When scandium aluminate perovskite (compare: mixture) is calculated with PBE, the volume per atom (PBE) is 9.54 Å³/atom and the formation energy ΔEf at the Perdew–Burke–Ernzerhof level is -3.232 eV atom⁻¹. In experiments on it, the volume is 9.30 Å³/atom (diffraction).
We ran PBE on LiZn₂GaO₄ [Pc, no. 7] (compare: mixture) and found that its volume per atom (PBE) is 11.71 Å³/atom and its formation energy ΔEf at the Perdew–Burke–Ernzerhof level is -1.719 eV atom⁻¹.
When InTiAsO6 [P312] (compare: mixture) is calculated with PBE, the volume per atom (PBE) is 11.25 Å³/atom and the formation energy ΔEf at the Perdew–Burke–Ernzerhof level is -1.882 eV atom⁻¹.